DFT results

ordered YSc2Al0.5Ga0.5N4 [Cmmm] / PBEsol / conduction-band effective mass 0.26 m₀
Cd2SeSO8 [Pm], In_Cd (site 2 of 2), substituted fraction x = 1/4 / PBEsol (remark: doubtful: it includes the strain energy of another functional's geometry) / substitution energy 0.54 eV
ordered Sr0.5Ca0.5TiO3 [I-42m], V_Ti⁰, supercell of 40 atoms / PBE / calculated maximum bandgap in the neighbourhood of the Fermi energy 1.980 eV / calculated E_LUMO − E_HOMO 0.000 eV
BaSrZr2O6 [I-42m], (100) surface, 8.7 Å film / PBEsol / surface energy per unit area 1.20 J/m²
YSc2InN4 [P2/m], Y_In⁰, 32-atom simulation cell, with respect to the elemental phases / PET-OMAD-S (machine-learned potential) / ΔE_f -4.00 eV
Ru2GeSi [P21], (001) surface, 9.5 Å film / HSE03 (remark: doubtful: the step to a band edge, which was taken from another method's bands, may not hold here) / calculated VBM–CBM gap 0.23 eV; vs measured: bulk RuSi0.5Ge0.5 (alloy, P213): band gap 0.2 eV (electrical transport)
carbon [R-3m] / optB86b-vdW / volume per atom 9.0 Å3/atom; vs measured: C (Fd-3m): volume 5.67 Å³/atom (303 K, diffraction)
Zr2Ta5C7 [P-1], V_C⁰ (site 3 of 4), supercell of 28 atoms / PBE / mean density of states in a window of roughly ±0.4 eV centred on E_F 0.287 states/eV per atom
Co2Cu [P2/m] / r2SCAN+rVV10 / mean density of states in a window of roughly ±0.2 eV centred on E_F 0.659 states/eV per atom / spin polarization P close to the Fermi level -59.61 % / maximum atom-resolved spin moment 1.954 μB
HgZnSeTe [R3m], (11-20) surface, 6.4 Å film / PBE / electron affinity χ 3.48 eV
ordered GaAs0.875Sb0.125 [Cm], Pb_Ga (site 4 of 8), substituted fraction x = 1/24 / PET-OMat-S (machine-learned potential) / substitution energy 1.39 eV
GeSb2SeTe3 [R3m], sheet, layer count 2 / rev-vdW-DF2 (remark: doubtful) / E_vac − E_F 5.24 eV
CuAu-ordered In0.5Ga0.5Sb [P-4m2] / MACE-MPA-0 (machine-learned potential) / maximum zone-centre phonon frequency ω_max of the modelled cell 191.6 1/cm / E_mix (ref. InSb and GaSb, both F-43m) 6.691 meV/atom
hafnium germanate(100) surface [Cmmm], 6.6 Å thin film / optB88-vdW / electron affinity χ 6.81 eV
Hf3TaNb2N6 [P3m1], neutral Nb vacancy (site 2 of 2), 48-atom cell / LDA / average outward breathing displacement of the defect's nearest neighbours 0.060 Å / maximum host-atom displacement 0.083 Å
CoCuSi2 [Pmn21] / PBE / mean density of states in a window of roughly ±0.2 eV centred on E_F 0.342 states/eV per atom
zinc-blende germanium carbide / PBE0 / calculated maximum bandgap in the neighbourhood of the Fermi energy 3.138 eV / calculated E_LUMO − E_HOMO 3.138 eV
In2AlN3 [P3m1], O substituting for N (site 6 of 6), 1 in 18 / r2SCAN+rVV10 (remark: doubtful: it includes the strain energy of another functional's geometry) / substitution energy -1.56 eV
In3GaTeSe3 [Cm] / PBE+D3(BJ) / hole effective mass m_h* harmonically averaged over directions 0.114 m₀
ordered Hf0.5Zr0.5C [R-3m] / PBE (remark: doubtful: the k-mesh, or the interpolation on it, may be too coarse) / mean density of states in a window of roughly ±0.4 eV centred on E_F 0.100 states/eV per atom
iron platinum [R-3m] / PBEsol / lattice parameter a 2.686 Å / lattice parameter c 12.96 Å / mass per unit volume 15.44 g cm⁻³ / average nearest-neighbor distance 2.659 Å / shortest interatomic distance 2.659 Å; vs measured: FePt (P4/mmm): density 15.5 g/cm³ (equiatomic permanent-magnet alloy)
PbFCl-type BaFI / PET-MAD-S 1.6 (machine-learned potential) / volume per atom 29.2 Å3/atom; vs measured: volume 28.74 Å³/atom (diffraction)
corundum-type indium oxide, V_O⁰, 30-atom supercell, O-rich conditions / PBE / ΔE_f 3.63 eV
ZnBi2O6(001) surface [P4_2/mnm], 5.0 Å thin film / WC / E_vac − E_VBM 6.43 eV